Task: estimate the PBEsol0 result for a neutral Te monovacancy (V_Te) (site 2 of 4) in W3MoSe4Te4 (Pm) (supercell size: 24 atoms).
Answer: calculated energy gap between occupied and unoccupied states 0.000 eV

Task: estimate the DFT (LDA) result for a slab cut parallel to the (001) plane of MgO (magnesium monoxide) (ca. 8 Å thick, outermost oxygen exchanged for tellurium).
Answer: electronic density of states near the Fermi level (within about 0.2 eV) 0.304 states/eV per atom

Q: What does WC give for a neutral Pt monovacancy (V_Pt) in C1b MnPtSb (24-atom supercell, referenced to the pure elements) (remark: doubtful: it includes the strain energy of another functional's geometry)?
A: The E_f is 1.92 eV.

Q: What does DFT-r2SCAN give for the (10-11) surface of Ca2P (R-3m) (14.2 Å film)?
A: The electronic density of states near the Fermi level (within about 0.2 eV) is 0.458 states/eV per atom.

Q: What does DFT-PBE give for a (010)-oriented surface of FeB-type titanium monosilicide (3.6 Å thick film)?
A: The mean nearest-neighbour (NN) spacing is 2.489 angstrom, the height difference between the highest and lowest nuclei in the film is 2.117 angstrom and the closest atom–atom distance is 2.400 angstrom.

Q: What does PBE+D3(BJ) give for a two-dimensional crystal of Bi2Sb4Se3Te6 (C2/m) (layer number N = 1)?
A: The calculated smallest direct gap is 1.026 eV.

Task: estimate the PBEsol0 result for a (001)-oriented surface of stishovite (silicon(IV) oxide) (8.0 Å thick film).
Answer: ionization potential 8.40 eV
As measured, SiO2 (amorphous) has an ionisation energy of 9.4 eV.

Q: What does DFT (LDA) give for V2WGe6 (C222) (remark: doubtful: it includes the strain energy of another functional's geometry)?
A: The formation enthalpy is -0.15 eV per atom.

Task: estimate the r2SCAN+D4 result for GdLi (Pm-3m).
Answer: calculated VBM–CBM gap 0.00 eV

Task: estimate the HSE06@PBE result for a two-dimensional crystal of As4P3Br3 (Cm) (2 ML) (remark: doubtful).
Answer: electron affinity (EA) 4.35 eV

Q: What does DFT-r2SCAN give for Si substituting for P in hexagonal Li3P (P63/mmc) (under +2% of biaxial strain in the (0001) plane, 1 in 18) (remark: doubtful)?
A: The total spin magnetic moment of the cell is 1 μB.

Task: estimate the DFT-HSE06 result for a (11-20)-oriented surface of Mg2ZnO3 (P-3m1) (4.5 Å thick film).
Answer: calculated smallest direct gap 1.948 eV

Q: What does DFT (LDA) give for neutral interstitial H (H_i) in GaAl2As3 (P3m1) (supercell size: 24 atoms)?
A: The calculated largest Eg near the Fermi energy is 0.937 eV and the calculated energy gap between occupied and unoccupied states is 0.000 eV.

Q: What does WC give for a neutral Te monovacancy (V_Te) (site 3 of 3) in Zn2STe (P3m1) (supercell size: 36 atoms)?
A: The calculated largest Eg near the Fermi energy is 0.493 eV and the calculated energy gap between occupied and unoccupied states is 0.493 eV.
As measured, undoped ZnS0.5Te0.5 (alloy) has a band gap of 2.36 eV.

Task: estimate the TPSS result for a neutral Sc monovacancy (V_Sc) in ScInGaN3 (Imm2) (-2.4% biaxial strain in the (001) plane ({001} in the parent tetragonal cell), 30-atom supercell, referenced to the pure elements) (remark: doubtful: it includes the strain energy of another functional's geometry).
Answer: E_f 8.96 eV

Q: What does DFT-PBE give for B1 zinc monosulfide?
A: The volume per atom is 16.5 Å³/atom.
When ZnS (8-layer polytype, P63mc) is measured, the volume is 19.71 Å³/atom (diffraction).